r²SCAN+D3(BJ) gives a B3 P2 Sb1(11-20) slab (P3m1, #156) (10.2 Å film) an ionization potential of 4.84 eV. PBE+D3 predicts that a rock-salt indium(III) nitride(001) slab (Fm-3m, #225) (11.8 Å film) (remark: doubtful: it includes the strain energy of another functional's geometry) has a surface energy of 1.16 J/m2. r2SCAN predicts that As3 Ga1 In2 (P3m1, #156) has a lattice constant a of 4.220 Å and a lattice constant c of 10.35 Å. vdW-DF-cx predicts that a wurtzite aluminium phosphide(10-10) slab (P6_3mc, #186) (13.5 Å film) has a calculated band gap of 1.71 eV. Experimentally, bulk AlP (F-43m) has a band gap of 2.5 eV. HSE06@PBE gives a two-dimensional (2D) nanosheet of S3 Se1 Sn2 (Pmc2_1, #26) (1 layer) a calculated band gap of 1.78 eV. r²SCAN+D3(BJ) gives a two-dimensional (2D) nanosheet of S6 Sn2 Zr1 (C2/m, #12) (2 layers) a calculated band gap of 1.29 eV. PBE+D4 predicts that a Ga1 In1 O3(0001) slab (R-3, #148) (9.4 Å film) has a calculated smallest direct gap of 1.936 eV. When bulk Ga1 In1 O3 (β-Ga2O3 type, C2/m) is measured, the band gap is 3.3 eV (approximate). HSE06@PBE predicts that Cd1 Cl4 Zn1 (C2/m, #12) has a calculated band gap of 5.04 eV.